First-principles data

When In₄Se₃S (space group Pm) is calculated with r2SCAN+D4, the electron effective mass is 0.14 m_e.
When Ni₂Cl₃Br (space group C2/m) is calculated with DFT (PBE) (remark: doubtful), the electron effective mass is 1.32 m_e.
When an ultrathin sheet of 3R-WS₂ (2 layers) is calculated with GLLB-SC (remark: doubtful), the electron effective mass is 0.32 m_e.
When Zn₂Cd₄SeSTe₄ (space group C2) is calculated with PBE+D3+U, the electron effective mass is 0.09 m_e.
When HgCdPbSeTe₂ (space group Cm) is calculated with DFT (PBEsol), the electron effective mass is 0.21 m_e.
When YCl₃ (space group C2/m) is calculated with LAK (remark: doubtful), the electron effective mass is 1.20 m_e.
When 3R-InSe is calculated with r2SCAN+D4, the electron effective mass is 0.10 m_e. Experimentally, it has an electron mass of 0.138 m_e (gamma polytype, rhombohedral, in the basal plane, cyclotron mass measurement).
We ran DFT (PBEsol) on Na2TaNbO6 (space group Fm-3m) (remark: doubtful) and found that its electron effective mass is 0.39 m_e.
When SnHfSi₂O₈ (space group I4̄m2) is calculated with DFT (PBE), the electron effective mass is 0.41 m_e.
When In₂Al₂P₂AsSb (space group Pmm2) is calculated with DFT (r2SCAN), the electron effective mass is 0.12 m_e.
We ran DFT (PBE) on In₃ScLa₄O₁₂ (space group P1̄) and found that its electron effective mass is 0.53 m_e.
When ScInO3 (space group R3c) is calculated with BLYP, the electron effective mass is 0.42 m_e.
We ran PBEsol+D3 on an ultrathin sheet of GeS₂ (space group P4₂/nmc) (2 layers) and found that its electron effective mass is 0.25 m_e.
We ran DFT (PBEsol) on AlBN₂ (space group Pmc2₁) and found that its electron effective mass is 0.69 m_e.
We ran DFT (PBEsol) on Sc2GeSiO7 (space group Cm) and found that its electron effective mass is 2.22 m_e.
When CdCaF₄ (space group Pmmn) is calculated with GLLB-SC, the electron effective mass is 0.69 m_e.
When an ultrathin sheet of Sn₂Ge₂Se₃Te (space group Pm) (2 layers) is calculated with rev-vdW-DF2, the electron effective mass is 0.24 m_e.
We ran DFT (r2SCAN) on LuTaO4 (space group I41/amd) and found that its electron effective mass is 0.57 m_e.
We ran DFT (PBE) on ZnBi₂S₄ (space group I4̄2d) (remark: doubtful) and found that its electron effective mass is 0.39 m_e.
When GaAlAg₂Se₄ (space group I4̄) is calculated with DFT (PBEsol), the electron effective mass is 0.09 m_e.
When AlGaInP₃ (space group Imm2) is calculated with PBE+D3(BJ) (remark: doubtful), the electron effective mass is 0.17 m_e.
We ran DFT (PBE) on PtRb₂Cl₃Br₃ (space group R3m) and found that its electron effective mass is 0.71 m_e.
We ran PBE+D3(BJ) on an ultrathin sheet of SnGeS₄ (space group I4₁/a) (3 layers) and found that its electron effective mass is 0.23 m_e.
We ran LAK on AlGa₂AsSb₂ (space group Imm2) (remark: doubtful) and found that its electron effective mass is 0.08 m_e.
We ran DFT (PBE) on Zn₆CdMgO₈ (space group Cm) and found that its electron effective mass is 0.16 m_e.
When ZrHf₃S₅Se₃ (space group Pm) is calculated with rev-vdW-DF2, the electron effective mass is 0.46 m_e.
We ran DFT (LDA) on an ultrathin sheet of GaIn₃Te₄ (space group Pm) (1 layer) and found that its electron effective mass is 0.16 m_e.
When Zn₂SiGeN₄ (space group Pc) is calculated with DFT (r2SCAN), the electron effective mass is 0.27 m_e.
When a sheet of In3Ga3Se4Te2 (space group Cm) (2 layers) is calculated with PBE+D3(BJ), the electron effective mass is 0.14 m_e.
We ran DFT (PBE) on Al₄Ga₂InYO₁₂ (space group R3) and found that its electron effective mass is 0.32 m_e.
When Zn₂BeF₆ (space group C222) is calculated with DFT (r2SCAN), the electron effective mass is 0.70 m_e.
When W₃Te₅S (space group Cm) is calculated with DFT (LDA), the electron effective mass is 0.87 m_e.